SnCdZn2O4 (space group Pm)
functional: DFT (PBEsol)
mean distance from the Sn site to its 4 nearest neighbours: 2.360 Å

In2AlN3 (space group I-4m2)
functional: DFT (PBEsol)
volume: 13.6 Å³/atom

ZrAgZnC2 (space group I-4m2), at 3 GPa
functional: DFT (PBE)
density of states within about 0.2 eV of the Fermi level: 0.431 states/eV per atom

ordered SnSi0.5Ge1.5N4 (space group Cm)
functional: PET-OMAD-S (machine-learned potential)
remark: without LO-TO splitting
top optical phonon: 863 cm-1

Ti2VPtAl4 (space group Pmmm), at 4 GPa
functional: DFT (PBEsol)
volume: 14.5 Å³/atom

TaN (space group P-62m)
functional: DFT (PBEsol)
energy of formation: -1.37 eV/atom
experiment: TaN (phase not stated): formation enthalpy -58.2 kcal/mol (298 K)

MgZnSiO4 (space group Imma), -0.8% biaxial strain in the (001) plane
functional: MACE-MPA-0 (machine-learned potential)
energy relative to the unstrained cell: 0.796 meV/atom
mean in-plane stress, positive in tension: -1.581 GPa

C (space group R-3m), R-3m starting geometry (form 2)
functional: DFT-LDA
elastic constant C11: 1114 GPa
elastic constant C12: 211.6 GPa
elastic constant C13: -5.32 GPa
elastic constant C33: 43.59 GPa
elastic constant C44: -28.80 GPa
energy relative to the R-3m (form 1) structure: 5.76 meV/atom

Ag5NiSn2 (space group Pmm2), +1% uniaxial strain along [100]
functional: PET-OMat-S (machine-learned potential)
energy relative to the unstrained cell: 0.355 meV/atom
uniaxial stress, positive in tension: 0.618 GPa

thortveitite-type Mg2As2O7 (space group C2/m)
functional: DFT (PBEsol)
remark: doubtful
lowest optical phonon at the zone centre (negative if imaginary): -95.81 cm⁻¹

ZnAlPS (space group R3m)
functional: DFT-LDA
calculated smallest direct gap: 1.951 eV

tetragonal Mn2Sb (space group P4/nmm), uniaxial ε_[001] = +3%, ε_⊥ = 0
functional: DFT (PBEsol)
net moment: 0.00 μB/atom
experiment: Mn2Sb (P4/nmm): net moment 0.58 μB/atom (roughly, on a bulk sample)